Computed values

crystal; symmetry; system; functional; remark; computed smallest direct gap [eV]; measured
Li₃GeC₂; Imm2; -; HSE06@PBE; -; 1.866; -
Zn2NCl; P3m1; -; hybrid DFT (HSE06); -; 1.175; Zn2NCl (Pna21): band gap 3.21 eV
ordered In₀.₅Ga₀.₅As; P3m1; (112̄0) biaxial strain, ε = +1.5%; mBJ; -; 0.368; unstrained In0.5Ga0.5As (alloy, F-43m): band gap 0.75 eV
Ca₂NCl; P3̄m1; -; HSE06@PBE; -; 3.515; -
KNa₂Cl₃; Immm; -; HSEsol; -; 6.279; -
AuAlAsI; R3m; -; hybrid DFT (HSE06); -; 1.749; -
ordered AlSe₀.₂₅S₀.₇₅; P3m1; in the Ga₄SeS₃ lattice; GW (G0W0 from PBE); -; 3.261; -
ordered Mg₀.₂₅Hg₀.₇₅S₀.₇₅Se₀.₂₅; Pm; (001) biaxial strain, ε = -2%; DFT (PBE); doubtful: the gap is so narrow that the bands may be crossed or inverted; 0.029; -